First-principles data

Crystal	Space group	Case	Method	Remark	Result	observed
Mg3Ni2Ga	Fd-3m	neutral Mg-on-Ni antisite, 24-atom cell, from the pure elements	DFT-LDA	doubtful: it includes the strain energy of another functional's geometry	energy of formation 1.06 eV	-
trigonal Pt₂SnTiS₈	P3m1	neutral platinum monovacancy (V_Pt) (site 2 of 2), 36-atom cell	rVV10	doubtful: the moment doesn't fit the electron count, so bands are partly filled on this k-mesh	total magnetization of the cell 2.763 μB; largest single-site spin moment (m_max) 0.426 μB	-
monoclinic Ga₈Se₃S₅	Cm	-	rev-vdW-DF2	-	average volume per atom 23.0 Å3/atom	-
tetragonal Sn₂AgPd₉	P4/mmm	neutral tin monovacancy (V_Sn), 24-atom cell, from the pure elements	HSE06 hybrid DFT	doubtful: it includes the strain energy of another functional's geometry	energy of formation 3.97 eV	-
rhombohedral SnAg₆Mg₈	R-3	-	MACE-MPA-0 (machine-learned potential)	-	lowest zone-center optical phonon frequency (negative if imaginary) 49.23 cm^-1	-
TiW2Mn	P4/nmm	(100) surface, 6.5 Å film	r2SCAN meta-GGA	doubtful: a missing or small moment may come from starting with too little spin, or none	work function φ 4.72 eV	-
(11-20)-oriented trigonal RhRb₂F₆ surface	P-3m1	8.8 Å film	HSE06 hybrid DFT	-	theoretical band-gap energy 0.97 eV	-
wolframite-type GaTaO4	P2/c	Pt substituting for Ga, 12.5% Pt	HSE06 hybrid DFT	-	theoretical maximum bandgap in the neighbourhood of the Fermi energy 1.849 eV; theoretical HOMO-LUMO energy gap ΔEHL 1.849 eV; total magnetization of the cell 1 μB; largest single-site spin moment (m_max) 0.572 μB	undoped GaTaO4 (P2/c): band gap 4.61 eV (powder, diffuse reflectance)